When monoclinic Bi1 Sb11 Te12 [C2/m] (far configuration) is calculated with rVV10, the energy of the pair relative to the two isolated defects is -0.002 eV.

When F substituting for O (site 4 of 7) in Na2ZrGe2O7 [P-1] (1 in 14) is calculated with GW (G0W0 from r2SCAN), the calculated HOMO-LUMO gap is 2.826 eV.

We ran PET-OMAD-S (machine-learned potential) on triclinic Cd4 Hg1 Te6 Zn1 [P1] and found that its formation energy per atom is -0.34 eV per atom.

We ran PBEsol on lithium at the iridium position in hexagonal Al3 Ir1 [P6₃/mmc] (with 12.5% lithium) and found that its DOS within ~0.4 eV of E_F is 0.272 states/eV per atom.

We ran PBEsol+DMFT on monoclinic Fe8 Pt7 Sb1 [C2/m] (far configuration) and found that its long-time d-shell moment in the paramagnet (maximum over sites) is 2.652 μB and its max. d-shell μ_inst is 2.852 μB.

In experiments on CdSe (P63mc), the shear modulus is 15.3 GPa, the Young's modulus is 50 GPa, the C11 is 74.9 GPa (single crystal, 298 K), the C12 is 45.2 GPa, the C13 is 39.3 GPa (at room temperature, on a single crystal) and the C33 is 84.51 GPa (single crystal, 300 K). We ran PET-OMAD-S+D3(BJ) (machine-learned potential) on wurtzite cadmium(II) selenide [P6₃mc] and found that its polycrystalline shear modulus in the Voigt-Reuss-Hill approximation is 12.94 GPa, its VRH Young's modulus is 36.03 GPa, its elastic stiffness c11 is 73.34 GPa, its elastic stiffness c12 is 50.59 GPa, its elastic stiffness c13 is 42.32 GPa and its elastic stiffness c33 is 86.61 GPa.

When tin at the indium position in orthorhombic Al3 In1 P3 Sb1 [Pmm2] (substitution level 1/4) is calculated with LDA, the calculated widest DOS gap near the Fermi level E_F is 0.576 eV and the calculated HOMO-LUMO gap is 0.000 eV.

When In2Ga6Se7S [Cm] is calculated with PET-OMat-S+D3(BJ) (machine-learned potential), the lowest optical phonon frequency at Γ (imaginary shown as negative) is 41.19 1/cm.

When tetragonal C1 Fe1 La1 N1 [P4/nmm] is calculated with r²SCAN, the average volume per atom is 12.2 Å³/atom.

We ran HISS on a (110)-oriented monoclinic Co1 Cu5 Ni4 surface [C2/m] (10.1 Å thick layer) and found that its magnetic moment is 0.56 Bohr magnetons per atom.

When rhombohedral Pd1 Pt1 Si4 [R3̄m] is calculated with MS-B86bl (remark: doubtful: it includes the strain energy of another functional's geometry), the formation energy per atom is -0.30 eV per atom.

We ran r²SCAN on cubic Cu3 Nb12 Pb1 [Fm3̄] and found that its DOS within ~0.4 eV of E_F is 1.194 states/eV per atom and its alloy formation enthalpy from the Pm3̄n parent compounds Nb₃Cu and Nb₃Pb is 34.59 meV/atom.

We ran r²SCAN on a neutral oxygen vacancy (site 1 of 8) in monoclinic Mg1 O16 W4 Zn3 [P2] (periodic cell with 24 atoms) and found that its total magnetization of the cell is 2 μB.

We ran HSE06 on a (100)-oriented orthorhombic As2 Ba1 Mg1 Sr1 surface [Cmc2₁] (9.0 Å thick layer) and found that its surface energy γ is 0.84 J m-2.

We ran PBEsol on a neutral scandium vacancy (next to 6 N) in trigonal C1 N1 Sc3 Sn1 [P3̄m1] (36 atoms per supercell, pure elements as reference) (remark: doubtful) and found that its E_f is 4.67 eV.

We ran PET-OMat-S (machine-learned potential) on germanium at the aluminum position (site 3 of 3) in monoclinic Al3 Ga2 In2 N7 [Cm] (substitution level 1/6) and found that its substitution energy E_sub is 3.00 eV.